First-principles data

DFT-HSE06 gives Ni incorporated on the Mg sublattice in Al2 Mg1 O4 (Cmcm) (1 in 6) (remark: doubtful: the cells may differ in a second way, such as a distortion that only some of them made, so their differences needn't come from the stated change) an average distance from the dopant site to its 6 nearest neighbors of 2.128 Å.
DFT-r2SCAN gives the (001) surface of CaMg4Ag2 (P42/mnm) (6.8 Å film) a surface energy σ of 0.87 J/m^2.
DFT-r2SCAN predicts that the Bi1 Ca2 Cd1 Sb1 (100) surface (Cmc2₁) (7.0 Å film) has a surface energy σ of 0.79 J/m^2.
mBEEF gives the Ga2 In1 La4 (101̄1) surface (R3̄m) (8.9 Å film) a work function φ of 2.90 eV.
DFT-HSE06 predicts that the (100) surface of Hf4ZrC2N3 (C2/m) (9.3 Å film) has a work function φ of 3.79 eV.
DFT-r2SCAN predicts that Co incorporated on the Pd sublattice in Pd1 Pt6 Ru1 (P4/mmm) (1 in 4) (remark: doubtful) has a total spin magnetic moment of the cell of 2.995 Bohr magnetons.
MACE-MPA-0 (machine-learned potential) predicts that the Ba1 Co2 Ga5 (100) surface (Immm) (10.1 Å film) has a surface energy σ of 0.91 J/m^2.
DFT-r2SCAN predicts that Te incorporated on the I sublattice in I1 Mo3 S3 (R3̄) (1 in 4) has an electronic DOS in a window of about ±0.4 eV centered on the Fermi energy of 0.590 states/eV per atom.
DFT-r2SCAN gives the neutral Cl self-interstitial in ordered Rb₀.₅Li₀.₅Cl (P4/nmm) (32-atom cell, from the pure elements) an E_form of 1.10 eV.
DFT-PBEsol predicts that Au3 Ge1 Sb1 (P1̄) has a formation energy per atom of 0.03 eV atom⁻¹.
DFT-r2SCAN predicts that Ga incorporated on the Sn sublattice (site 2 of 3) in Ir5 Sn7 (I4mm) (1 in 21) has a unit cell dimension a of 8.559 Å, a c of 6.478 Å, an average distance from the dopant site to its 10 nearest neighbors of 2.938 Å and a per-atom volume change ΔV/V0 of -0.796 %.
DFT-r2SCAN predicts that Ag2 Pd5 (C2/c) has a shortest interatomic distance of 2.755 Å.
DFT-r2SCAN gives a (001) film of Cs1 Ga1 Hg2 Se4 (about 9 Å thick (on the ordered crystal's own axes), with Cd for the outermost Hg) a VBM depth below vacuum of 5.72 eV.
DFT-r2SCAN gives a (11-20) film of Al1 Ba1 H1 Sn1 (about 11 Å thick (on the ordered crystal's own axes), with F for the outermost H) an EA of 3.34 eV.
DFT-r2SCAN predicts that Bi1 O2 S3 Sb1 Sr2 (Cm) has a volume per atom of 22.4 Å^3/atom.
DFT-HSE06 gives cubic AgTaO₃ a volume per atom of 12.4 Å^3/atom. Experimentally, AgTaO3 (R3c) has a volume of 12.10 Å³/atom (diffraction).
DFT-r2SCAN predicts that a neutral Pd-on-La antisite in In1 La1 Pd1 (P31m) (27-atom cell, from the pure elements) has an E_form of 2.19 eV.
HSEsol gives a sheet of Cl6 Na2 Zr1 (R3̄) (2 layers) a calculated band gap Eg of 5.08 eV.
r²SCANh predicts that Mo incorporated on the vanadium sublattice in trirutile Ta₂VO₆ (1 in 4) (remark: not the ground state) has a calculated maximum bandgap in the neighbourhood of the Fermi energy of 0.803 eV, a calculated ε(lowest unoccupied) − ε(highest occupied) of 0.803 eV, a total spin magnetic moment of the cell of 11 Bohr magnetons and a maximum spin magnetic moment on a single atom of 2.310 Bohr magnetons.
DFT-HSE06 predicts that Co2 Mo1 Ti3 (P4/mmm) has an electronic DOS in a window of about ±0.2 eV centered on the Fermi energy of 0.627 states/eV per atom.
BEEF-vdW gives S4 Sn1 W1 (P1) an electronic DOS in a window of about ±0.4 eV centered on the Fermi energy of 0.413 states/eV per atom.
HSE06+D3(BJ) predicts that a sheet of Pd2 S1 Se1 Te2 (remark: doubtful) has a work function φ of 6.15 eV.
DFT-r2SCAN predicts that the neutral Cl self-interstitial in Cl6 K1 Li1 Mn1 (P312) (27-atom cell) has a calculated maximum bandgap in the neighbourhood of the Fermi energy of 1.001 eV and a calculated ε(lowest unoccupied) − ε(highest occupied) of 0.000 eV.
DFT-HSE06 predicts that Mg incorporated on the Al sublattice (next to 3 As and 1 P) in Al3 As5 In3 P1 (Pm) (1 in 6) has an energy of substitution of 0.85 eV.
DFT-r2SCAN predicts that a neutral C-on-Al antisite in WAlC2 (P3m1) (36-atom cell) has a mean outward NN displacement Δr around the defect of -0.387 Å and a maximum displacement of a host atom from its unrelaxed position of 0.433 Å.
PET-OMAD-S (machine-learned potential) gives Au incorporated on the Cu sublattice (site 2 of 2) in Cu3 In1 (I4/mmm) (1 in 24) an energy of substitution of -0.19 eV.
r²SCAN+rVV10 gives a neutral Cu-on-Ti antisite in Cr1 Cu2 S8 Ti3 (R3̄m) (28-atom cell) (remark: not the ground state; doubtful) a spin polarization near the Fermi level of 10.26 % and a total spin magnetic moment of the cell of 4.774 Bohr magnetons.
MEAM (force field) predicts that the L12 VCo₃ (111) surface (10.0 Å film) has a surface energy σ of 2.13 J/m^2.
SOGGA11 predicts that Zn incorporated on the Ga sublattice (site 5 of 5) in Al1 As3 Ga5 N3 (P3m1) (1 in 15) (remark: doubtful: the cell isn't fully relaxed) has an energy of substitution of -0.09 eV.
DFT-r2SCAN predicts that the C3 Nb2 Y2 (110) surface (C2/m) (9.7 Å film) has a mean nearest-neighbour (NN) spacing of 2.178 Å, a height difference between the highest and lowest nuclei in the film of 8.864 Å and a shortest interatomic distance of 2.006 Å.
DFT-r2SCAN predicts that Ga incorporated on the Co sublattice in Al1 Co1 Mn2 (F4̄3m) (1 in 8) (remark: doubtful: the run may have ended in a false, metastable or unconverged electronic or spin state) has a total spin magnetic moment of the cell of 68 Bohr magnetons and a maximum spin magnetic moment on a single atom of 3.847 Bohr magnetons.
DFT (LDA) predicts that the (010) surface of Mg2GaGe (P21/m) (4.0 Å film) has an electronic DOS in a window of about ±0.2 eV centered on the Fermi energy of 0.203 states/eV per atom.